{"compound": "AgGa", "space_group": "R-3m", "method": "HSE06", "volume [Å³/atom]": 17.4, "experiment": "AgGa (Pm-3m): volume 15.94 Å³/atom (diffraction)"}
{"compound": "YInSe3", "space_group": "Pnma", "method": "LDA", "volume [Å³/atom]": 23.9}
{"compound": "GaBrI2", "space_group": "P-1", "system": "at 8 GPa", "method": "rVV10", "volume [Å³/atom]": 28.2}
{"compound": "GaB3N4", "space_group": "P-43m", "method": "B3LYP", "volume [Å³/atom]": 7.2}
{"compound": "In4P3Sb", "space_group": "Amm2", "method": "optPBE-vdW", "volume [Å³/atom]": 29.2}
{"compound": "TaNb3C2N2", "space_group": "P3m1", "method": "optB86b-vdW", "volume [Å³/atom]": 11.3}
{"compound": "In6BiSbTe4", "space_group": "C2/m", "method": "SevenNet-l3i5 (machine-learned potential)", "volume [Å³/atom]": 30.9}
{"compound": "Pb3CdSn2S6", "space_group": "C2/m", "method": "PBEsol", "volume [Å³/atom]": 24.2}
{"compound": "La2CoSi", "space_group": "R3m", "method": "r²SCAN", "volume [Å³/atom]": 28.0}
{"compound": "Ag2InBO4", "space_group": "I-4", "method": "HSE06", "volume [Å³/atom]": 12.5}
{"compound": "In3GaN4", "space_group": "I-42m", "method": "r²SCAN", "volume [Å³/atom]": 14.4}
{"compound": "ZrTiSe4", "space_group": "P2/m", "method": "optB88-vdW", "volume [Å³/atom]": 24.4, "experiment": "volume 23.13 Å³/atom (diffraction)"}
{"compound": "BaFe2PAs", "space_group": "I4mm", "system": "-0.75% uniaxial strain along [100]", "method": "MS-PBEl", "volume [Å³/atom]": 18.5}
{"compound": "lanthanum fluoroselenide", "space_group": "P-6m2", "method": "LDA", "volume [Å³/atom]": 20.3}
{"compound": "ScAlN2", "space_group": "P-4m2", "system": "at 2 GPa", "method": "vdW-DF2", "volume [Å³/atom]": 13.0}
{"compound": "Cd2Be2SSe3", "space_group": "P3m1", "method": "TM", "volume [Å³/atom]": 21.5}
{"compound": "KCaI2Br", "space_group": "P1", "method": "MS-PBEl", "volume [Å³/atom]": 45.8}
{"compound": "HfAsBi", "space_group": "P4/nmm", "method": "PET-MAD-S 1.6 (machine-learned potential)", "volume [Å³/atom]": 23.9}
{"compound": "Ga7NAs6", "space_group": "R3m", "method": "r²SCAN", "volume [Å³/atom]": 21.1}
{"compound": "Y2In2GaN5", "space_group": "R-3m", "method": "PBEsol", "volume [Å³/atom]": 12.6}
{"compound": "K3RbGe2As4", "space_group": "Cm", "method": "MACE-MPA-0 (machine-learned potential)", "volume [Å³/atom]": 32.1}
{"compound": "MgScNO", "space_group": "P4/mmm", "method": "LDA", "volume [Å³/atom]": 10.1}
{"compound": "Tl2HSBr", "space_group": "P2_1/m", "system": "+1% uniaxial strain along [100]", "method": "r²SCAN", "volume [Å³/atom]": 27.3}
{"compound": "CaHg2ZnS4", "space_group": "P3m1", "method": "PET-OMAD-S (machine-learned potential)", "volume [Å³/atom]": 24.8}